Calculations on Sc2CuAg3 (space group P4mm, no. 99) with PBEsol yield an average volume per atom of 17.2 A^3/atom.

With PBEsol, we obtain for Cs2LiFeCl6 (space group Fm-3m) (remark: not the ground state) an average volume per atom of 25.0 A^3/atom.

Calculations on Cd3ZnS3Te (space group P1, no. 1) with r2SCAN yield an average volume per atom of 26.1 A^3/atom.

With PBEsol, we obtain for Ta2Pd18InGa3 (space group I4/mmm, no. 139) an average volume per atom of 14.8 A^3/atom.

Calculations on NaAg2Bi3ZrS8 (space group C2/m, no. 12) with r2SCAN yield an average volume per atom of 23.7 A^3/atom.

With PET-OMat-S+D3(BJ) (machine-learned potential), we obtain for KAg3Te2 (space group C2/m) an average volume per atom of 26.5 A^3/atom. In experiments on it, the volume is 27.66 Å³/atom (diffraction).

With PBEsol, we obtain for CaC2 (space group P42/mnm) an average volume per atom of 16.8 A^3/atom. When CaC2 (P-1) is measured, the volume is 16.32 Å³/atom (diffraction).

Calculations on FeCoNi2 (space group P-3m1, no. 164) with MEAM (force field) yield an average volume per atom of 11.2 A^3/atom.

Calculations on TaNbFe6 (space group P4/mmm, no. 123) with PBEsol yield an average volume per atom of 11.9 A^3/atom.

With r2SCAN+D3(BJ), we obtain for InSb2Te4 (space group R-3m, no. 166) an average volume per atom of 31.4 A^3/atom.

With MACE-MPA-0 (machine-learned potential), we obtain for TiNiCuAl (space group Imm2, no. 44) an average volume per atom of 13.2 A^3/atom.

With r2SCAN+SOC, we obtain for HfZrMo (space group I4mm, no. 107) an average volume per atom of 20.0 A^3/atom.

Calculations on B5N4P (space group I-4, no. 82) with r2SCAN+D4 yield an average volume per atom of 6.9 A^3/atom.

Calculations on Zn2PN3 (space group Cmc2_1, no. 36) with PBEsol yield an average volume per atom of 10.4 A^3/atom.

With PBEsol, we obtain for B2Al3In3Sb4As4 (space group C2) an average volume per atom of 24.9 A^3/atom.

With r2SCAN, we obtain for Ag3Hg2In3Se8 (space group P-4, no. 81) an average volume per atom of 28.4 A^3/atom.

Calculations on AgInBi (space group Immm) with r2SCAN yield an average volume per atom of 25.0 A^3/atom.

With LDA, we obtain for Rb2NbI6 (space group Fm-3m, no. 225) an average volume per atom of 36.9 A^3/atom.

With LDA, we obtain for HfZrAl (space group P6_3/mmc, no. 194) an average volume per atom of 19.1 A^3/atom.

With WC, we obtain for MgHgSe2 (space group Pmn2_1, no. 31) an average volume per atom of 26.9 A^3/atom.

With r2SCAN, we obtain for orthorhombic BaVS3 (remark: doubtful: this method may have relaxed the cell to another structure than the given one) an average volume per atom of 23.3 A^3/atom. In the lab, it shows a volume of 21.73 Å³/atom (diffraction).

Calculations on Sc2Hf3ZrZn6 (space group I4mm, no. 107) with HSE12s yield an average volume per atom of 18.5 A^3/atom.

Calculations on Ba2SrAg (space group Pnma, no. 62) with PBEsol yield an average volume per atom of 43.8 A^3/atom.

Calculations on PtS2 (space group Pnnm, no. 58) with PET-OMat-S (machine-learned potential) yield an average volume per atom of 18.2 A^3/atom. Experiment gives PtS2 (P-3m1) a volume of 18.26 Å³/atom (diffraction).

Calculations on YGa3Al2N6 (space group P2, no. 3) with r2SCAN yield an average volume per atom of 12.1 A^3/atom.

With MACE-MPA-0 (machine-learned potential), we obtain for Au4Ag3Sn2 (space group C2/m, no. 12) an average volume per atom of 19.4 A^3/atom.

Calculations on Ca3ZnAl3Ge2 (space group P-62m, no. 189) with PBEsol yield an average volume per atom of 20.3 A^3/atom.

With PBEsol, we obtain for KSbSSe (space group Cm, no. 8) an average volume per atom of 27.1 A^3/atom.

With PET-MAD-S 1.6 (machine-learned potential), we obtain for Sr2GeNAs (space group P2_1/m, no. 11) an average volume per atom of 23.4 A^3/atom.

With r2SCAN, we obtain for HfO2 (space group Pbcn) an average volume per atom of 12.3 A^3/atom. Measurements on HfO2 (P21/c) find a volume of 11.53 Å³/atom (diffraction).

With MACE-MPA-0 (machine-learned potential), we obtain for CsRbNaAs (space group P6_3mc, no. 186) an average volume per atom of 40.4 A^3/atom.

With HSE06, we obtain for BaSr5Sn2Te8 (space group Amm2, no. 38) an average volume per atom of 37.5 A^3/atom.